First-principles data

| crystal | space group | system | measured | method | remark | result |
|---|---|---|---|---|---|---|
| monoclinic vanadium lead chloride (VPb2Cl6) | C2/m, No. 12 | - | - | rMS-RPBEl | - | me* 1.06 mₑ |
| cubic hafnium tin oxide (Hf3SnO8) | P-43m, No. 215 | - | - | DFT (r2SCAN) | - | formation energy per atom -3.25 eV atom⁻¹ |
| Hf3RuN4 | Cmmm | - | - | HISS | doubtful: the cell's symmetry or starting geometry may have kept it from a lower structure | mean atomic volume 11.4 Å^3/atom |
| Al4SbN3 | P21 | - | - | PET-OMAD-S+D3(BJ) (machine-learned potential) | - | mean atomic volume 14.0 Å^3/atom |
| tetragonal cesium magnesium arsenide (CsMg4As3) | P4/mmm, No. 123 | - | - | MACE-MPA-0 (machine-learned potential) | - | lowest optical-branch frequency at the BZ center (negative for an imaginary mode) 28.77 cm-1 |
| tetragonal strontium aluminum silicide (SrAl3Si) | I4mm, No. 107 | - | - | DFT (r2SCAN) | - | phonon contribution to the basal-plane electrical resistivity at 300 K 14.31 micro-ohm cm; ρc (phonon-limited, 300 K) 61.86 micro-ohm cm; dimensionless electron–phonon coupling λel-ph 0.444; electron mean free path (EMFP) at 300 K 8.838 nm |
| rhombohedral titanium aluminum nitride (Ti2AlN) | R-3m, No. 166 | - | - | r2SCAN+rVV10 | - | in-plane ρλ product 14.93 10⁻¹⁶ Ω m²; (ρλ)_c 14.83 10⁻¹⁶ Ω m²; relative energy E_rel (reference: P63/mmc structure) 68.34 meV atom⁻¹ |
| YGa2Ge2 | P-3m1 | - | - | MACE-MPA-0 (machine-learned potential) | - | mean atomic volume 21.4 Å^3/atom |
| hexagonal Co-Pd compound CoPd5 | P-62m, No. 189 | - | - | SevenNet-0 (machine-learned potential) | - | lowest optical-branch frequency at the BZ center (negative for an imaginary mode) 82.27 cm-1 |
| Mg3Cd3Se2Te4 | P3m1 | - | - | AM05+U | - | calculated min. direct gap 0.985 eV |
| cubic Ti-Pt-Cu-In compound TiPtCuIn | F-43m, No. 216 | - | - | PET-OMat-S (machine-learned potential) | without LO-TO splitting | highest phonon wavenumber at q = 0 (without LO–TO splitting) 191 cm-1 |
| half-Heusler IrHfSb | F-43m, No. 216 | - | - | r2SCAN-L | - | calculated band gap Eg 1.09 eV |
| tetragonal Y-V-Ga compound YV2Ga2 | I4/mmm, No. 139 | - | - | LAK | - | density of electronic states g(E) within roughly 0.2 eV on either side of the Fermi level 0.848 states/eV per atom |
| hexagonal Sc-Ni-Ga-Al compound Sc3NiGa2Al3 | P-62m, No. 189 | - | - | DFT (r2SCAN) | - | formation energy per atom -0.75 eV atom⁻¹ |
| tetragonal scandium indium nitride (Sc3InN4) | I4/mmm, No. 139 | at 1.5 GPa | - | DFT (PBEsol) | - | lowest optical-branch frequency at the BZ center (negative for an imaginary mode) 170.3 cm-1; direction-averaged lattice contribution to the thermal conductivity at 300 K 17.46 W/(m K); lattice thermal conductivity perpendicular to the c axis at 300 K 18.38 W/(m K); c-axis lattice thermal conductivity at 300 K 15.62 W/(m K); isotopically pure lattice thermal conductivity κ_pure at 300 K, averaged over x, y and z 17.48 W/(m K) |
| cubic barium zinc tungsten oxide (Ba2ZnWO6) | Fm-3m, No. 225 | - | volume 13.37 Å³/atom (diffraction) | DFT-LDA | - | mean atomic volume 12.8 Å^3/atom |